[PBEsol] Ti2Ni3S2 [R-3m] (remark: without LO-TO splitting): highest optical phonon frequency at Γ = 392 cm⁻¹
[PBEsol] sphalerite (ZnS), at 6 GPa: mean atomic volume = 18.0 Å3/atom [experiment: ZnS (F-43m) at ambient pressure: volume = 19.78 Å³/atom (diffraction)]
[PBEsol] NbTiCN [P4/mmm]: θD from the mean sound velocity = 846.1 K
[PBEsol] SrBi2O6 [P-31m] (remark: without LO-TO splitting): highest optical phonon frequency at Γ = 559 cm⁻¹